First-principles data

r2SCAN+rVV10 gives low-BaSi2O5 an energy required to separate the solid into free neutral atoms of 6.48 eV atom⁻¹. revPBE gives phenakite-type Li2BeF4 a mean atomic volume of 11.8 A^3/atom. Measurements on it find a volume of 10.82 Å³/atom (diffraction). r²SCAN predicts that ZnAl2O4 spinel in Fd-3m (on the r2SCAN+rVV10 structure) (remark: of the electrons alone, at long wavelengths) has an index of refraction (n) of 1.79 and a Δn of 0.000. Experimentally, it has a refractive index of 1.782 (spinel, at 589 nm). HSEsol predicts that double perovskite Ba2MgWO6 has a total (electronic + ionic) dielectric constant of 20.7. In the lab, it shows a static permittivity of 19 (complex perovskite, at microwave frequency). r2SCANh gives B1 CaS a mean atomic volume of 23.1 A^3/atom. As measured, CaS (Fm-3m) has a volume of 23.03 Å³/atom (diffraction). PBE0 gives HgF in I4/mmm a calculated lowest direct bandgap of 4.56 eV. vdW-DF3-opt2 predicts that Ir has a longitudinal wave velocity vl of 5.49 km/s, a transverse sound velocity vt of 3.20 km/s and a TD of 435 K. As measured, Ir (Fm-3m) has a longitudinal speed of sound of 5.444 km/s (298 K, quasi-isotropic), a transverse speed of sound of 3050 m/s (fcc) and a Debye temperature of 425 K (A1). r2SCAN+rVV10 gives geikielite (MgTiO3) an incompressibility of 183 GPa. Experimentally, it has a bulk modulus of 161 GPa (single crystal, high-pressure single-crystal X-ray diffraction). B3LYP predicts that HoVO4 in I41/amd has an elastic stiffness coefficient c33 of 316 GPa, an elastic stiffness coefficient c44 of 49.9 GPa and an elastic stiffness coefficient c66 of 21.7 GPa. In the lab, it shows a C33 of 310.5 GPa, a C44 of 48.5 GPa and a C66 of 16.07 GPa. AM05 predicts that Co2Si in Pnma has a net magnetic moment μ of 0.13 Bohr magnetons per atom. AM05 gives cubic Laves phase SmRh2 a unit-cell parameter a of 7.490 Å. When it is measured, a = 7.505 Å (diffraction). MS2 predicts that Th2Se5 in Pbcn, #60 has a formation energy from the elements of -1.62 eV atom⁻¹. DFT-LDA gives clinopyroxene LiCrGe2O6 in P2_1/c, #14 a spin moment of chromium of 2.21 Bohr magnetons. Experimentally, it has an ordered moment of 2.33 μB (monoclinic pyroxene, low-temperature, powder, for Cr, neutron diffraction). r2SCAN+D3 predicts that TmPt2 in Fd-3m, #227 has a unit-cell parameter a of 7.550 Å. As measured, TmPt2 (Fd-3m) has a = 7.556 Å (MgCu2 type (C15)). GGA-PBE gives B1 YbTe (remark: without LO-TO splitting) an ω_max(Γ) of 111 1/cm. As measured, YbTe (Fm-3m) has a zone-centre TO phonon of 98 cm⁻¹ (IR). B3LYP predicts that rock salt NiO (after r2SCAN+U structural relaxation) has a calculated bandgap energy of 4.39 eV. Experiment gives it a band gap of 4.0 eV (rocksalt (cubic)). HSEsol gives FeB-type LaSi in Pnma, #62 a net magnetic moment μ of 0.00 Bohr magnetons per atom. DFT-LDA gives epsilon-FeSi an incompressibility of 251 GPa. In the lab, it shows a bulk modulus of 176 GPa (B20, single crystal, single-crystal X-ray diffraction). LAK predicts that AlB2-type ZrB2 has an elastic stiffness coefficient c33 of 446 GPa, an elastic stiffness coefficient c44 of 258 GPa and an elastic stiffness coefficient c66 of 265 GPa. In experiments on it, the C33 is 436 GPa (hexagonal), the C44 is 248 GPa (hexagonal) and the C66 is 255.4 GPa (single crystal, 300 K, rectangular parallelepiped resonance). GGA-PBE predicts that trigonal Li2ZrF6 has a mean atomic volume of 11.6 A^3/atom. As measured, it has a volume of 11.12 Å³/atom (diffraction). optB88-vdW predicts that BaB6 in Pm-3m has an elastic stiffness coefficient c33 of 385 GPa, an elastic stiffness coefficient c44 of 108 GPa and an elastic stiffness coefficient c66 of 108 GPa. HSE gives cubic double perovskite Sr2AlNbO6 an ε_inf of 4.03. HSE predicts that Co2FeGa in Fm-3m, #225 has a spin moment of cobalt of 1.69 Bohr magnetons and a spin moment of iron of 3.23 Bohr magnetons. r2SCAN+D3 gives Ag7PbP3S12 in P2_1/c, #14 a formation energy from the elements of -0.30 eV atom⁻¹.